{"compound": "Co₃Ge₂", "space_group": "P-6m2, hexagonal", "method": "MACE-MPA-0 (machine-learned potential)", "formation energy [eV/atom]": -0.11}
{"compound": "Bi₂InSbTe₆", "space_group": "Pm, monoclinic", "system": "2D form, 1-layer-thick film", "method": "PET-OMAD-S+D3(BJ) (machine-learned potential)", "formation energy [eV/atom]": -0.06}
{"compound": "HfPt₂SeS₄Te", "space_group": "Cm, monoclinic", "method": "PBE+D3(BJ)", "formation energy [eV/atom]": -0.70}
{"compound": "LuCrO₃", "space_group": "Pnma, orthorhombic", "method": "DFT-PBEsol", "remark": "not the ground state", "formation energy [eV/atom]": -2.82}
{"compound": "CsRb₅O₂Br₂", "space_group": "I4/mmm, tetragonal", "method": "DFT-PBE", "formation energy [eV/atom]": -1.30}
{"compound": "YGaO₃", "space_group": "R3c, rhombohedral", "method": "MACE-MPA-0 (machine-learned potential)", "formation energy [eV/atom]": -2.80}
{"compound": "TaNbC₂", "space_group": "R-3m, rhombohedral", "method": "DFT (LDA)", "formation energy [eV/atom]": -0.66}
{"compound": "TiSnS₄", "space_group": "C2/m, monoclinic", "system": "2D form, 1-layer-thick film", "method": "optB86b-vdW", "remark": "doubtful: it includes the strain energy of another functional's geometry", "formation energy [eV/atom]": -0.86}
{"compound": "TlInS₂", "space_group": "I222, orthorhombic", "method": "DFT-r2SCAN", "formation energy [eV/atom]": -0.47}
{"compound": "Bi2Sb2As3Br3", "space_group": "Cm", "system": "sheet, 1 layer", "method": "PBE+D3(BJ)", "formation energy [eV/atom]": -0.18}
{"compound": "HfTe₂", "space_group": "P-3m1, trigonal", "system": "2D form, 1-layer-thick film", "method": "DFT (LDA)", "remark": "doubtful: it includes the strain energy of another functional's geometry", "formation energy [eV/atom]": -0.73}
{"compound": "Al₄AsP₃", "space_group": "P6₃mc, hexagonal", "method": "PET-OMat-S (machine-learned potential)", "formation energy [eV/atom]": -0.59}
{"compound": "CoAuAl₃", "space_group": "P3m1, trigonal", "method": "PET-OMat-S (machine-learned potential)", "formation energy [eV/atom]": -0.46}
{"compound": "AlIn₃Ga₂Sb₆", "space_group": "P1, triclinic", "method": "PET-OMAD-S (machine-learned potential)", "formation energy [eV/atom]": -0.09}
{"compound": "HfTi₃Si₃Ge", "space_group": "Pm, monoclinic", "method": "DFT-PBE", "formation energy [eV/atom]": -0.73}
{"compound": "Sc₃Ga₂Al₃N₈", "space_group": "Pm, monoclinic", "method": "DFT (LDA)", "remark": "doubtful: it includes the strain energy of another functional's geometry", "formation energy [eV/atom]": -1.57}
{"compound": "Cs2NbSbO6", "space_group": "Fm-3m", "method": "MACE-MPA-0 (machine-learned potential)", "formation energy [eV/atom]": -1.87}
{"compound": "Ga₅As₄Sb", "space_group": "Imm2, orthorhombic", "method": "DFT-PBE", "remark": "doubtful: it includes the strain energy of another functional's geometry", "formation energy [eV/atom]": -0.29}
{"compound": "SnGeSiN₄", "space_group": "Cc, monoclinic", "method": "DFT-PBEsol", "remark": "doubtful", "formation energy [eV/atom]": -0.29}
{"compound": "SnZnSe2", "space_group": "R3m", "system": "sheet, 1 layer", "method": "PBEsol+D3", "formation energy [eV/atom]": -0.23}
{"compound": "beta-brass (CuZn)", "space_group": "Pm-3m", "method": "PET-OMat-S (machine-learned potential)", "formation energy [eV/atom]": -0.09, "experiment": "formation enthalpy = -23 kJ/mol, or -0.12 eV/atom"}
{"compound": "HfSn₂Se₆", "space_group": "C2/m, monoclinic", "system": "2D form, 1-layer-thick film", "method": "MACE-MPA-0 (machine-learned potential)", "remark": "doubtful: it includes the strain energy of another functional's geometry", "formation energy [eV/atom]": -0.65}
{"compound": "NiAl", "space_group": "P2₁3, cubic", "method": "PET-OMat-S (machine-learned potential)", "formation energy [eV/atom]": -0.64, "experiment": "NiAl (CsCl type, Pm-3m): formation enthalpy = -28.3 kcal/mol (298 K)"}
{"compound": "Hf₅ZrN₈", "space_group": "I-4, tetragonal", "method": "PET-OMat-S (machine-learned potential)", "formation energy [eV/atom]": -1.55}
{"compound": "CoNiAl₂", "space_group": "P2/m, monoclinic", "method": "PET-OMat-S (machine-learned potential)", "formation energy [eV/atom]": -0.33}
{"compound": "HfTaC2", "space_group": "Cm", "method": "DFT-r2SCAN", "formation energy [eV/atom]": -0.99}
{"compound": "YTaO₄", "space_group": "C2/m, monoclinic", "method": "WC", "remark": "doubtful: it includes the strain energy of another functional's geometry", "formation energy [eV/atom]": -3.25, "experiment": "YTaO4 (M' monoclinic, P2/c): formation enthalpy = -2067 kJ/mol (powder, 298 K, oxide melt solution calorimetry with literature oxide enthalpies)"}
{"compound": "SnSb₂Te₄", "space_group": "R-3m, rhombohedral", "system": "2D form, 1-layer-thick film", "method": "optB88-vdW", "formation energy [eV/atom]": -0.12}
{"compound": "Sn2GeSi7", "space_group": "Cm", "method": "DFT (LDA)", "formation energy [eV/atom]": 0.08}
{"compound": "Si₅C₇", "space_group": "Cm, monoclinic", "method": "DFT-r2SCAN", "formation energy [eV/atom]": 0.41}
{"compound": "Sn₅SiGe₆", "space_group": "P3m1, trigonal", "method": "DFT-PBEsol", "formation energy [eV/atom]": 0.06}
{"compound": "PtNiGeSi", "space_group": "Pmc2₁, orthorhombic", "method": "DFT-PBE", "remark": "doubtful: it includes the strain energy of another functional's geometry", "formation energy [eV/atom]": -0.48}